| crystal | symmetry | lab value | method | result |
|---|---|---|---|---|
| FeIr2Be | Fm-3m | - | DFT (r2SCAN) | bulk modulus B0 267 GPa |
| La2MnPN2 | P4/mmm | - | DFT (r2SCAN) | largest atom-resolved magnetic moment 2.93 μB; volume magnetization μ0M 0.00 T; ferromagnetic stabilization energy relative to the lowest competing magnetic order -253.7 meV per magnetic atom |
| hexagonal Nb3C2Sb | #194 | - | DFT (r2SCAN) | atomic volume 14.3 Å³/atom |
| monoclinic LiV6OF23 | #8 | - | r²SCAN+U+rVV10 | calculated energy band gap 0.76 eV |
| orthorhombic AgNiO3 | #65 | - | DFT (r2SCAN) | largest atom-resolved magnetic moment 0.36 μB; volume magnetization μ0M 0.00 T; magnitude of the spin polarisation of the Fermi-level density of states 76 % |
| monoclinic Na2CoAlO4 | #10 | - | DFT (r2SCAN) | formation energy per atom -2.19 eV atom⁻¹ |
| trigonal Pd2C | #162 | - | DFT (r2SCAN) | formation energy per atom 0.08 eV atom⁻¹ |
| cubic Mn3AlC | #221 | net moment 0.72 μB/atom (extrapolated to 0 K, from the saturation magnetisation, on an induction-melted alloy) | DFT-PBEsol | net magnetic moment μ 0.74 μ_B/atom |